Computed values

Compound & Symmetry & Case & Method & Remark & Result & experiment \\
\hline
TaPt$_{3}$ & Pm-3m & - & EAM (force field) & - & cell volume per atom 16 Å^3/atom & TaPt3 (Pmmn): volume 15.39 Å³/atom (diffraction) \\
AuC6F5 & Cmcm & - & rev-vdW-DF2 & - & calculated band gap 1.8 eV & - \\
Tl2LiAlH6 & Fm-3m & - & GGA-PBEsol & - & elastic tensor component C$_{44}$ 26.09 GPa; median optical transition energy 4.516 eV; Poisson's ratio (Voigt–Reuss–Hill average) 0.289; speed of sound (longitudinal, polycrystalline) 3.175 km s⁻¹; transverse sound velocity v$_{t}$ of the polycrystalline aggregate 1.730 km s⁻¹; Debye temperature from elastic constants 252.8 K & - \\
monoclinic Sr2ZrIrO6 & C2/m, No. 12 & at p = 4 GPa & r²SCAN & - & calculated band gap 0.0 eV & - \\
Sc$_{2}$Ti$_{2}$O$_{7}$ & Fd-3m & - & SevenNet-l3i5 (machine-learned potential) & - & speed of sound (longitudinal, polycrystalline) 8.729 km s⁻¹; transverse sound velocity v$_{t}$ of the polycrystalline aggregate 4.638 km s⁻¹; Debye temperature from elastic constants 694.6 K & - \\
Mg$_{2}$Cd$_{3}$Se$_{4}$Te & Imm2 & - & r²SCAN & - & CBM effective mass 0.15 m₀ & - \\
matlockite-type BaFCl & - & - & GGA-PBEsol & - & frequency of the lowest Γ-point optical mode (negative values denote imaginary frequencies) 80.23 1/cm; relative permittivity ε$_{r}$ (electronic contribution, averaged over directions) 3.055; orientationally averaged refractive index in the long-wavelength limit 1.748; birefringence (n$_{e}$ − n$_{o}$) -0.013 & refractive index 1.64 (tetragonal, at 589 nm, single index listed) \\
HfTi$_{2}$B$_{4}$ & Immm & - & GGA-PBEsol & - & calculated band gap 0.0 eV & - \\
silicon(IV) oxide & P6$_{3}$22 & under uniaxial strain of -1% in the [1-100] direction & Vashishta (force field) & - & E$_{strained}$ − E$_{unstrained}$ 0.257 meV/atom; tension-positive uniaxial stress -0.524 GPa & - \\
C$_{14}$H$_{4}$Br$_{6}$N$_{4}$ & P-1 & - & HSE06+D3(BJ) & doubtful & hole effective mass m$_{h}$* harmonically averaged over directions 2.053 m₀ & - \\
hcp copper & P6$_{3}$/mmc & +3% (0001) biaxial strain & r²SCAN & - & perpendicular strain ε$_{⊥}$ along the (0001) normal -2.123 % & - \\
InSnSb & Cm & - & LDA & - & D(E) averaged from about 0.4 eV below to about 0.4 eV above E$_{F}$ 0.455 states/eV per atom & - \\
SrPdCuZn & R3m & - & vdW-DF-cx & doubtful: it includes the strain energy of another functional's geometry & enthalpy of formation -0.4 eV/atom & - \\
W$_{3}$Ta$_{7}$ & C2/m & - & PET-MAD-S 1.6 (machine-learned potential) & - & enthalpy of formation 0.0 eV/atom & - \\
FePd2Ni & P2/m & - & SevenNet-l3i5 (machine-learned potential) & - & enthalpy of formation 0.0 eV/atom & - \\
HgZnSeTe & P3m1 & - & PBEsol0 & - & calculated lowest direct bandgap 0.886 eV & - \\
Ti$_{2}$Si$_{3}$C$_{5}$ & I-4m2 & - & PBEsol+DMFT & - & calculated band gap 0.3 eV & - \\
NaGaCl3Br & Cm & -3.6% uniaxial strain along [010], other dimensions held & evGW0@r2SCAN & - & calculated band gap 7.4 eV & - \\
Hf$_{2}$CoCu$_{3}$Al$_{2}$ & P3m1 & - & r2SCAN+rVV10 & - & cell volume per atom 15 Å^3/atom & - \\
As4Te3 & R-3m & +1.6% biaxial strain in the (0001) plane, other dimensions held & GGA-PBEsol & - & calculated band gap 0.0 eV & - \\
CaHfN$_{2}$ & P4/nmm & - & AM05 & doubtful: it includes the strain energy of another functional's geometry & enthalpy of formation -1.6 eV/atom & - \\
Mn4CuC2As & P-6m2 & - & PET-OMat-S (machine-learned potential) & - & elastic tensor component C$_{44}$ 46.06 GPa; Poisson's ratio (Voigt–Reuss–Hill average) 0.354; speed of sound (longitudinal, polycrystalline) 5.675 km s⁻¹; transverse sound velocity v$_{t}$ of the polycrystalline aggregate 2.695 km s⁻¹; Debye temperature from elastic constants 403.8 K & - \\
C$_{6}$H$_{14}$CuN$_{4}$O$_{12}$ & P-1 & - & r²SCAN & - & highest spin magnetic moment among all atomic sites 0.728 μ_B & - \\
La$_{2}$AuCdSi$_{2}$ & P-6m2 & - & r²SCAN & - & cell volume per atom 24 Å^3/atom & - \\
IrPt2Cu3 & Pmmm & - & GGA-PBEsol & - & density 16.20 g/cm³; average nearest-neighbor distance 2.534 Å; a-axis lattice constant 2.687 Å; unit-cell parameter b 3.740 Å; length of lattice vector c 7.883 Å; mean distance d$_{avg}$ of the 12 nearest atoms from the Ir site 2.699 Å & - \\
TiRuAl2 & F-43m & +1.5% biaxial strain in the (111) plane & HSE & - & a-axis lattice constant 6.136 Å; density 5.836 g/cm³; average nearest-neighbor distance 2.609 Å; shortest center-to-vertex distance in the Ti coordination polyhedron 2.599 Å; longest Ti–X distance (X = first-shell neighbor) 2.676 Å; perpendicular strain ε$_{⊥}$ along the (111) normal -0.751 % & - \\
MgHg$_{2}$Zn$_{2}$Te$_{5}$ & R3m & R3m chemical order, 36% hetero-pairs & HSE & doubtful: it includes the strain energy of another functional's geometry & E − E(R3m order, 43% unlike pairs) -0.669 meV/atom & - \\
stannous selenide & P2$_{1}$/m & - & HISS+SOC & - & calculated band gap 1.0 eV & SnSe (B29, Pnma): band gap 0.88 eV \\
SiC2N4 & Pn-3m & +3.6% biaxial strain in the (111) plane & r²SCAN & - & lowest photon energy hν with α ≥ 10 μm⁻¹ 4.858 eV; R(589 nm) 6.932 %; real refractive index (589 nm) 1.715; k (589 nm) 0.000; real refractive index (193 nm) 1.684; k (193 nm) 1.229 & - \\
α′-Ag$_{3}$In & - & under uniaxial strain of +2.4% in the [111] direction & MVS & - & D(E) averaged from about 0.2 eV below to about 0.2 eV above E$_{F}$ 0.287 states/eV per atom; mean magnitude of the group velocity on the Fermi surface 12.80 10⁵ m/s & - \\
Ba$_{3}$Fe$_{2}$CuO$_{8}$ & Pmmm & - & optB88-vdW & - & D(E) averaged from about 0.4 eV below to about 0.4 eV above E$_{F}$ 0.297 states/eV per atom; spin polarisation in the vicinity of the Fermi level -33.27 %; highest spin magnetic moment among all atomic sites 2.941 μ_B & - \\
Ge7Si & P-4m2 & -1% uniaxial strain along [100] & LDA & doubtful: the gap is so narrow that the bands may be crossed or inverted & calculated lowest direct bandgap 0.324 eV & - \\